Nd3Te4 (space group I-43d, No. 220) | PBEsol | E_f: -1.46 eV/atom
Heusler Pd2MnSn | PBE+D3 | volume: 15.9 Å3/atom [observed: volume 16.25 Å³/atom (diffraction)]
GdPdBi (space group F-43m, No. 216) | PBE0 (remark: in its own antiferromagnetic order) | net magnetic moment μ: 0.00 μB/atom
Ba2BiFeS5 (space group Pnma, No. 62) | PBEsol | volume: 25.1 Å3/atom [observed: volume 26.52 Å³/atom (293 K, diffraction)]
YGa2 (space group P6/mmm, No. 191) | revPBE+D3 | volume: 20.1 Å3/atom [observed: volume 21.10 Å³/atom (diffraction)]
CdCl2-type FeCl2, on the r2SCAN+U+rVV10 structure | r2SCAN+U+rVV10 with independent particles and r2SCAN+U+rVV10's gap | optical permittivity ε_opt: 3.70
KPb2Cl5 (space group P21/c, No. 14) | LAK | modulus of elasticity in shear (isotropic): 11.9 GPa | isotropic modulus of elasticity E: 31.0 GPa | Poisson's ratio (polycrystalline average): 0.305 | C11: 44.6 GPa | C12: 19.8 GPa | C13: 21.8 GPa [observed: shear modulus 14.3 GPa (G66, approximate), Young's modulus 29.9 GPa (E1, approximate)]
kagome Fe3Sn2 (space group R-3m) | vdW-DF-cx | Fe spin moment: 2.10 Bohr magnetons [observed: ordered moment 2.02 μB (rhombohedral, for Fe, 4.2 K)]
TbVO4 (space group I41/amd, No. 141) | rev-vdW-DF2 | volume: 13.5 Å3/atom [observed: volume 13.44 Å³/atom (diffraction)]
Hg7InS6Cl5 (space group P-1, No. 2) | r2SCANh | calculated bandgap energy: 2.51 eV [observed: Hg7InS6Cl5 (triclinic): band gap 2.54 eV]
A15 Ti3Au | B3LYP | volume: 16.9 Å3/atom [observed: volume 16.54 Å³/atom (diffraction)]
hcp Er | r2SCAN+D3 (remark: 4f moments left out) | Er spin moment: 0.34 Bohr magnetons [observed: ordered moment 9 μB (hcp, for Er, neutron diffraction)]
B2 YMg | BEEF-vdW | volume: 27.5 Å3/atom [observed: volume 27.65 Å³/atom (diffraction)]
6H-B Ba3NiSb2O9 | r2SCAN+D3 | Ni spin moment: 1.61 Bohr magnetons
CrAs (space group Pnma, No. 62) | HSEsol | bulk elastic modulus: 109 GPa
filled skutterudite PrRu4P12 | PBE0 | modulus of elasticity in shear (isotropic): 114 GPa | isotropic modulus of elasticity E: 285 GPa | Poisson's ratio (polycrystalline average): 0.246 | C11: 332 GPa | C12: 114 GPa | C13: 114 GPa
EuO (space group Fm-3m) | HSEsol | modulus of elasticity in shear (isotropic): 65.4 GPa | isotropic modulus of elasticity E: 161 GPa | Poisson's ratio (polycrystalline average): 0.235 | C11: 208 GPa | C12: 48.1 GPa | C13: 48.1 GPa [observed: C11 192 GPa (78 K), C12 42.5 GPa (78 K)]
marcasite-type RuSb2 | r2SCAN+rVV10 | calculated bandgap energy: 0.15 eV [observed: band gap 0.29 eV (marcasite, single crystal, electrical resistivity)]
Cu2MnAl Heusler alloy (space group Fm-3m, No. 225) | PBE | volume: 13.0 Å3/atom [observed: volume 13.17 Å³/atom (diffraction)]
Na2MnGe2Se6 (space group I4/mcm) | PBEsol | unit-cell edge length a: 7.719 Å | lattice parameter c: 18.720 Å [observed: a = 7.772, c = 19.077 Å (153 K, diffraction)]
hexagonal FeGe (space group P6/mmm, No. 191) | PBEsol (remark: in its own antiferromagnetic order) | net magnetic moment μ: 0.00 μB/atom [observed: FeGe (B20, P213): saturation moment per atom 0.5 μB (bulk, field-saturated helimagnet)]
rock-salt LiCl (space group Fm-3m, No. 225) | PBE+D3 (remark: without LO-TO splitting) | ω_max(Γ): 213 1/cm [observed: LiCl (Fm-3m): highest zone-centre phonon 201 cm⁻¹ (film, far-infrared transmission)]
Tl3TaS4 (space group I-43m, No. 217), on the r2SCAN+rVV10 structure | an optimally tuned hybrid with spin-orbit coupling | calculated bandgap energy: 2.93 eV [observed: band gap 2.6 eV]
LaB4 (space group P4/mbm) | PBE | volume: 11.2 Å3/atom [observed: volume 11.21 Å³/atom (diffraction)]